C9H10Cl2N2 (P-1): theory against experiment

Volume
- calculated, r2SCAN+rVV10: 10.04 Å³/atom
- lab: 10.64 Å³/atom (295 K, diffraction)